Compound  Space group  System  experimental value  Functional  Remark  Result
Pb2TiSnO6  P4/mmm  -  -  PBE  -  harmonic mean of the directional hole effective masses 0.477 m0
stishovite (O$_{2}$Si)  -  pressurized to 8 GPa  O2Si (P42/mnm) at ambient pressure: Young's modulus = 531 GPa (ultrasonic sound velocities); O2Si (stishovite (rutile structure), P42/mnm) at ambient pressure: C11 = 453 GPa (298 K), C12 = 211 GPa (298 K); O2Si (stishovite, P42/mnm) at ambient pressure: shear modulus = 220 GPa  PBE+D3(BJ)  -  harmonic mean of the directional hole effective masses 1.216 m0; G$_{Hill}$ 219.8 GPa; VRH Young's modulus 538.2 GPa; elastic stiffness coefficient c$_{11}$ 458.8 GPa; elastic stiffness coefficient c$_{12}$ 249.2 GPa
C$_{2}$GaNb  P6$_{3}$mc  (11-20) biaxial strain, ε = +1.5%  -  LAK  -  harmonic mean of the directional hole effective masses 0.749 m0
B$_{3}$GaN$_{3}$P  Pmm2  -  -  vdW-DF-cx  -  harmonic mean of the directional hole effective masses 0.476 m0
paraelectric LiNbO$_{3}$  -  under uniaxial strain of +3% in the [1-100] direction, other dimensions fixed  -  PBEsol  doubtful  harmonic mean of the directional hole effective masses 1.810 m0
ZnO  P42/mnm  -  ZnO (P63mc): hole mass = 0.59 m_e (overall value)  revPBE+D3(BJ)  -  harmonic mean of the directional hole effective masses 0.444 m0
O$_{6}$PbSr$_{2}$Zr  Amm2  -  -  PBEsol  doubtful  harmonic mean of the directional hole effective masses 1.101 m0
HfIn$_{2}$MgO$_{6}$  P-3m1  under uniaxial strain of +2.25% in the [11-20] direction, other dimensions fixed  -  r2SCAN  doubtful  harmonic mean of the directional hole effective masses 2.068 m0
MgCdGeSiO6  R3  -  -  PBEsol  -  harmonic mean of the directional hole effective masses 1.990 m0
Hf$_{2}$O$_{6}$PbSn  P4/mmm  -  -  PBEsol  doubtful  harmonic mean of the directional hole effective masses 0.419 m0
Bi2SeTe2  -  sheet, +1% uniaxial strain in its plane, at right angles to a shortest lattice vector  -  PBE  -  harmonic mean of the directional hole effective masses 0.516 m0; E(ε) − E(0) 0.495 meV atom⁻¹; uniaxial stress as force per unit width (positive for tension) 0.497 N/m
ordered In$_{0.5}$Ga$_{0.5}$S  R3m  (0001) biaxial strain, ε = -1%  -  PBE+D3(BJ)  -  harmonic mean of the directional hole effective masses 0.335 m0; E(ε) − E(0) 1.809 meV atom⁻¹; ⟨σ$_{∥}$⟩ (tension positive) -1.139 GPa
AlNbO$_{4}$  P-4m2  pressurized to 4 GPa  -  optB88-vdW  doubtful  harmonic mean of the directional hole effective masses 1.060 m0
P$_{4}$Si$_{3}$  P31c  -  -  PBE  -  harmonic mean of the directional hole effective masses 1.462 m0
Li2TaNbO6  C2/m  -  -  r2SCAN+rVV10  doubtful  harmonic mean of the directional hole effective masses 1.467 m0
4H-SiC  P63mc  -1.5% biaxial strain in the (0001) plane  unstrained SiC (4H, P63mc): hole mass = 1 m_e (300 K)  TASK  -  harmonic mean of the directional hole effective masses 0.728 m0
BaO$_{6}$PbZr$_{2}$  Pmm2  under uniaxial strain of +3% in the [001] direction, other dimensions fixed  -  LDA  doubtful  harmonic mean of the directional hole effective masses 1.862 m0; uniaxial stress (tension positive) 5.422 GPa
ordered K$_{0.5}$Li$_{0.5}$S  P3m1  -  -  PBE  -  harmonic mean of the directional hole effective masses 1.000 m0
Mo$_{2}$S$_{6}$W  P3m1  -1% [11-20] uniaxial strain  -  GFN1-xTB (tight binding)  doubtful: it relaxed to a cell whose proportions differ from the given one's by over 8%  harmonic mean of the directional hole effective masses 0.787 m0; E(ε) − E(0) 0.868 meV atom⁻¹; uniaxial stress (tension positive) -1.637 GPa
BaTiO3  Amm2  -0.75% biaxial strain in the (010) plane  -  PBEsol  doubtful  harmonic mean of the directional hole effective masses 1.246 m0
LaLuAl2O6  I-42m  +3% biaxial strain in the (001) plane, other dimensions held  -  PBE  doubtful  harmonic mean of the directional hole effective masses 1.292 m0
WSSe  -  sheet, +4% uniaxial strain along a shortest lattice vector, other dimensions held  -  PBEsol  doubtful  harmonic mean of the directional hole effective masses 2.432 m0
Cl$_{2}$Li$_{5}$PS$_{4}$  Amm2  +1% biaxial (001) strain at constant perpendicular cell length  -  PBE  -  harmonic mean of the directional hole effective masses 1.544 m0; E(ε) − E(0) 0.890 meV atom⁻¹; ⟨σ$_{∥}$⟩ (tension positive) 0.715 GPa
rhombohedral perovskite AlBiO$_{3}$  -  (0001) biaxial strain, ε = -1.5%  -  r2SCAN+D4  -  harmonic mean of the directional hole effective masses 1.668 m0; E(ε) − E(0) 7.319 meV atom⁻¹; ⟨σ$_{∥}$⟩ (tension positive) -6.942 GPa